Computed values

Calculations on PdCu<sub>4</sub>Al<sub>2</sub> (space group I4/mmm) with r2SCAN yield an unscreened plasma frequency of 7.42 eV, an RMS Fermi velocity of 9.74 ×10⁵ m/s, a ρλ of 8.85 ×10⁻¹⁶ Ω m², a minimum plasma energy ħω_p of 7.07 eV, a maximum plasma energy ħω_p of 7.58 eV and a product of bulk resistivity and mean free path (ρ<sub>0λ</sub>) along the optimal axis of 8.31 ×10⁻¹⁶ Ω m². With r2SCAN, we obtain for ScMo<sub>4</sub> (space group I4/m) a 450 nm reflectance of 57 %, a 550 nm reflectance of 59 %, a 633 nm reflectance of 61 % and a 650 nm reflectance of 62 %. Calculations on Mg<sub>5</sub>In (space group Cmmm) with r2SCAN yield a stiffness coefficient c<sub>44</sub> of 25.1 GPa, a stiffness coefficient c<sub>55</sub> of 24.6 GPa and a stiffness coefficient c<sub>66</sub> of 25.2 GPa. Calculations on Cs2LiScSb2 (space group Ibam) with r2SCAN+rVV10 yield a Cs 5p orbital occupancy per atom of 6.0, an occupied Cs 5p band centre relative to the VBM of -9.57 eV, a Sc 3d orbital occupancy per atom of 1.7, an occupied Sc 3d band centre relative to the VBM of -1.20 eV, a Sb 5s orbital occupancy per atom of 1.7 and an occupied Sb 5s band centre relative to the VBM of -8.06 eV. With r2SCAN+rVV10, we obtain for C<sub>10</sub>H<sub>22</sub>MgO<sub>2</sub> (space group C2/c) an effective mass of holes at an angle of 5° to [101] of 8.0 m_e and an effective mass of holes in the b direction of 34 m_e. With r2SCAN+rVV10, we obtain for Fr<sub>3</sub>AuI<sub>6</sub> (space group Immm) an average volume of francium atoms by Bader partitioning of 45.2 Å^3, an average volume of gold atoms by Bader partitioning of 27.9 Å^3 and an average volume of iodine atoms by Bader partitioning of 51.4 Å^3. Calculations on FrRb<sub>2</sub>PtO<sub>2</sub> (space group Pnnm) with r2SCAN+rVV10 yield an electron effective mass m* of 9.30 m_e. Calculations on CaGa<sub>2</sub>Se<sub>4</sub> (space group I422) with r2SCAN+rVV10 yield an atomic volume of 24.8 Å³/atom. Measurements on CaGa2Se4 (Fddd) find a volume of 25.00 Å³/atom (diffraction). Calculations on YbBeF<sub>4</sub> (space group P2<sub>1</sub>/c) with r2SCAN yield a bulk modulus of 78 GPa. Calculations on HgSn3SbP (space group P21/m) with r2SCAN+rVV10 yield a mean Bader effective charge Q<sub>B</sub> of Hg of -0.27 e, a mean Bader effective charge Q<sub>B</sub> of Sn of 0.56 e, a mean Bader effective charge Q<sub>B</sub> of Sb of -0.46 e and a mean Bader effective charge Q<sub>B</sub> of P of -0.96 e. Calculations on WMoNiRu (space group Pmmm) with r2SCAN yield a shear elastic modulus of 127 GPa, an elastic modulus (E) of 332 GPa, a lateral contraction ratio ν of 0.31, a mass per unit volume of 13.2 g cm⁻³, a bulk modulus of 292 GPa and a universal anisotropy factor A<sub>U</sub> of 1.7. With r2SCAN, we obtain for trigonal AcPa2O6 (space group P-3m1) a Pa spin moment magnitude (with SOC) of 0.30 Bohr magnetons and a total spin magnetization with SOC of 0.79 μB per formula unit. Calculations on CuNiF<sub>4</sub> (space group Cmmm) with r2SCAN+U yield a formation energy relative to the convex hull of 28 meV per atom and a mass per unit volume of 4.94 g cm⁻³. With r2SCAN, we obtain for Ru2Ir3Zn (space group P4/mmm) a minimum Ru–Ir interatomic distance of 2.63 Å, a nearest-neighbour spacing d(Ir–Ir) of 2.71 Å and a nearest-neighbour spacing d(Zn–Zn) of 2.71 Å. Calculations on Ti<sub>4</sub>VCo<sub>3</sub> (space group Pmmm) with r2SCAN yield a mean imaginary dielectric constant ε₂ due to interband transitions at wavelengths of 800 to 2500 nm of 29. Calculations on K<sub>3</sub>In<sub>3</sub>RuO<sub>8</sub> (space group R-3m) with r2SCAN shifted to the HSE06 gap yield an ordinary refractive index at 589 nm of 1.73 and a n<sub>c</sub>(589 nm) of 1.81.